r²SCAN gives Sn2Ir5 (P4/mmm) a density of states within about 0.2 eV of the Fermi level of 0.966 states/eV per atom, a shear modulus (Hill average) of 69.00 GPa, a Young's modulus (Hill average) of 186.5 GPa, an elastic constant C11 of 290.8 GPa, an elastic constant C12 of 164.1 GPa and an elastic constant C13 of 187.9 GPa.
HSE predicts that Al2In2PAs3 (Cmm2) ((001)-plane biaxial strain: +1.5%) has a theoretical band gap of 1.64 eV.
DFT-LDA predicts that CaOF (C2/m) (+3.6% biaxial strain in the (001) plane, other dimensions held) (remark: doubtful) has a hole mass (harmonic mean over directions) of 6.395 m_e.
DFT-LDA gives In3AgAu3Sb2 (I-4m2) a density of states within about 0.2 eV of the Fermi level of 0.285 states/eV per atom.
HSE predicts that MgSr4Se5 (I4/mmm) (keeping the Sr4MgS5 lattice) has a theoretical band gap of 2.58 eV.
GFN1-xTB (tight binding) predicts that HgBe4Te5 (I-4m2) has a shear modulus (Hill average) of 46.36 GPa, a Young's modulus (Hill average) of 116.3 GPa, an elastic constant C11 of 151.2 GPa, an elastic constant C12 of 27.57 GPa, an elastic constant C13 of 56.80 GPa and an elastic constant C33 of 124.8 GPa.
PET-OMAD-S+D3(BJ) (machine-learned potential) predicts that SnTl4Se8 (R3m) (under uniaxial strain of -1.5% in the [0001] direction) has an energy relative to the unstrained cell of 0.949 meV/atom and a uniaxial stress, positive in tension of -0.727 GPa.
PET-OMAD-S (machine-learned potential) predicts that CdK2Cs2AsP (R-3m) (R-3m atomic arrangement with 100% mixed pairs) has a bulk modulus of 15 GPa.
PET-OMat-S (machine-learned potential) gives Pb2CuReO6 (Fm-3m) (remark: without LO-TO splitting) a highest zone-center phonon of 726 cm-1.
GGA-PBEsol predicts that Ni8Fe3Mn (Fmmm) has a longitudinal speed of sound in a polycrystal of 6.130 km/s, a transverse speed of sound in a polycrystal of 3.334 km/s and an elastic Debye temperature of 501.7 K.
r2SCAN+rVV10 gives Cu3KS2 (R-3m) (remark: doubtful: it includes the strain energy of another functional's geometry) a formation energy of -0.44 eV/atom.
MACE-MPA-0 (machine-learned potential) predicts that TiYNO2 (I212121) has a formation energy of -2.77 eV/atom.
PET-OMat-S (machine-learned potential) gives GaAl2Sc2N5 (R-3m) an elastic constant C44 of 104.2 GPa, a Poisson's ratio (Hill average) of 0.256, a longitudinal speed of sound in a polycrystal of 8.938 km/s, a transverse speed of sound in a polycrystal of 5.122 km/s and an elastic Debye temperature of 787.8 K.
evGW0@r2SCAN gives GaAl4BP6 (Cm) (+3% uniaxial strain along [010], other dimensions held) a theoretical smallest direct gap of 2.011 eV.
r²SCAN predicts that Ga7Pt2Sc (I4/mmm) ((110)-plane biaxial strain: +2.4%, cell clamped out of plane) has a density of states within about 0.2 eV of the Fermi level of 0.264 states/eV per atom and a mean in-plane stress, positive in tension of 5.297 GPa.
DFT-LDA predicts that AuCuK2C4 (P4/mmm) has a lowest optical phonon at the zone centre (negative if imaginary) of 55.12 cm⁻¹.
HSE gives SrO2 (I4/mmm) (at 3 GPa) a volume of 13.6 Å³/atom. Experimentally, SrO2 (I4/mmm) at ambient pressure has a volume of 13.76 Å³/atom (diffraction).
r²SCAN gives Sn4AuPt2 (R-3m) ((0001)-plane biaxial strain: +3%) a density of states within about 0.2 eV of the Fermi level of 0.325 states/eV per atom, an energy relative to the unstrained cell of 22.03 meV/atom and a mean in-plane stress, positive in tension of 5.052 GPa.
HISS gives BiIn4Se3 (I4/mmm) a density of states within about 0.2 eV of the Fermi level of 0.307 states/eV per atom.
HSE predicts that HgZn4S3Se2 (Imm2) (-2.4% biaxial strain in the (100) plane) has a volume of 21.7 Å³/atom.
LAK predicts that CrV2Ti (Fm-3m) has a volume of 14.1 Å³/atom.
GGA-PBEsol gives AlAgPtCu (F-43m) a theoretical band gap of 0.00 eV.
TM predicts that GaZr (Cmcm) (keeping the ZrSi lattice) has a density of states within about 0.2 eV of the Fermi level of 0.574 states/eV per atom and a mean Fermi velocity of 4.291 10⁵ m/s.
LDA (VWN)+SOC gives Mg2Pb3S3Se2 (R-3m) an electron effective mass of 0.28 m_e.